First-principles data

Compound  Symmetry  Method  Remark  Result  measured
palmierite-type barium orthovanadate  -  DFT (r2SCAN)  -  lattice constant a 5.790 Å; unit cell dimension c 21.34 Å; crystal density 5.160 g/cm3; mean nearest-neighbour distance 1.929 Å  a = 5.781, c = 21.289 Å (powder X-ray diffraction), density = 5.2 g/cm³ (Sr3(PO4)2 type, single crystal, X-ray density, X-ray diffraction)
MgY2ScO  P4/mmm  DFT (r2SCAN)  doubtful  unit cell dimension c 4.424 Å  -